Within DFT-PBEsol, orthorhombic Ca2MgO3 [Immm] (P = 3 GPa) is found to have an atomic volume of 11.9 Å³/atom. Within EAM (force field), TaAg2Cu3 [P4mm] (at 8 GPa) (remark: doubtful: it relaxed to a cell whose proportions differ from the given one's by over 8%) is found to have a lowest ω_opt(Γ) (< 0 if imaginary) of 65.85 cm⁻¹. hexagonal molybdenum monophosphide (ε_biax = +1% in the (0001) plane) was studied in WC, where its density of states within about 0.2 eV of the Fermi energy equals 0.417 states/eV per atom, its average vF equals 5.889 10⁵ m/s, its strain-induced change in total energy equals 3.486 meV/atom and its average in-plane stress (σxx + σyy)/2 (tensile > 0) equals 3.645 GPa. Within DFT-PBEsol, Al2PAs [P-4m2] (remark: without LO-TO splitting) is found to have a highest-frequency Γ mode without LO–TO splitting of 414 cm⁻¹. Within PET-MAD-S 1.6+D3(BJ) (machine-learned potential), rhombohedral AlRhF6 [R-3] (remark: without LO-TO splitting) is found to have a highest-frequency Γ mode without LO–TO splitting of 648 cm⁻¹. monoclinic Sr2InTaO6 [C2/m] was studied in DFT (r2SCAN), where its atomic volume equals 13.5 Å³/atom. When it is measured, the volume is 13.61 Å³/atom (diffraction). NaH3N3C3O3Cl [R3m] (-0.75% biaxial strain in the (0001) plane) was studied in DFT (LDA), where its calculated minimum vertical band gap equals 4.927 eV. L12 CrPd3 [Pm-3m] was studied in rVV10 (remark: not the ground state), where its magnetic moment equals 0.68 μB per atom. tetragonal PtNiCu2 [I4/mmm] was studied in DFT-PBEsol (remark: doubtful), where its average vF equals 2.754 10⁵ m/s. tetragonal ordered AgCl0.75Br0.25 [I-42m] (uniaxial [001] strain of +1.5%, laterally clamped) was studied in DFT (r2SCAN), where its strain-induced change in total energy equals 0.650 meV/atom and its uniaxial stress σ (positive in tension) equals 0.508 GPa. Within DFT (LDA), Nb2W3Mo4 [P-3m1] is found to have a density of states within about 0.2 eV of the Fermi energy of 0.504 states/eV per atom. Within DFT-PBEsol, tetragonal ScTiSi [P4/nmm] is found to have a lowest ω_opt(Γ) (< 0 if imaginary) of 163.5 cm⁻¹, a phonon-limited basal-plane resistivity at 300 K of 36.03 μΩ cm, a c-axis electron-phonon resistivity at 300 K of 118.1 μΩ cm, a λe-ph of 0.342 and a conduction-electron mean free path at 300 K of 3.826 nm. orthorhombic Sn3NiN [Cmcm] was studied in DFT (r2SCAN), where its enthalpy of formation equals 0.34 eV atom⁻¹. tetragonal K2AlH5 [P4/mmm] was studied in DFT (r2SCAN), where its CBM effective mass equals 0.50 m_0. orthorhombic Hf2NbRh6Zn3 [Immm] was studied in r2SCAN+SOC, where its density of states within about 0.4 eV of the Fermi energy equals 0.419 states/eV per atom. Within hybrid DFT (HSE06), trigonal In2AlN3 [P-3m1] is found to have a calculated energy band gap of 2.23 eV. trigonal ordered Zr0.75Hf0.25Al2 [P3m1] was studied in DFT-PBEsol (remark: doubtful), where its phonon-limited basal-plane resistivity at 300 K equals 43.20 μΩ cm, its c-axis electron-phonon resistivity at 300 K equals 39.84 μΩ cm, its λe-ph equals 0.170 and its conduction-electron mean free path at 300 K equals 10.32 nm. Within SevenNet-l3i5+D3(BJ) (machine-learned potential), monoclinic AgCNS is found to have an enthalpy of formation of 0.18 eV atom⁻¹. In the lab, it shows a formation enthalpy of 21 kcal/mol. Within DFT-PBEsol, tetragonal Pb3SnSeTe3 [P4/mmm] (remark: without LO-TO splitting) is found to have a highest-frequency Γ mode without LO–TO splitting of 119 cm⁻¹. tetragonal Cs5AuCl4 [I4/mmm] was studied in DFT-PBEsol, where its lowest ω_opt(Γ) (< 0 if imaginary) equals 14.66 cm⁻¹, its average electronic part of the relative permittivity equals 2.825, its long-wavelength refractive index n∞ averaged over polarisation directions equals 1.681 and its extraordinary minus ordinary refractive index equals -0.042. Within WC, YSc2S3 [P-3m1] is found to have an enthalpy of formation of -2.22 eV atom⁻¹. tetragonal ZrPd2 [I4/mmm] was studied in MACE-MPA-0 (machine-learned potential) (remark: without LO-TO splitting), where its highest-frequency Γ mode without LO–TO splitting equals 170 cm⁻¹. Within optB88-vdW, orthorhombic Cd2HgZnSeS3 [Pmm2] is found to have a hole effective mass mh* harmonically averaged over directions of 0.170 m_0. Within DFT (r2SCAN), tetragonal ordered ZrAl0.5In0.5 [I4/mmm] is found to have an electrical resistivity at 300 K of 19.7 μΩ cm.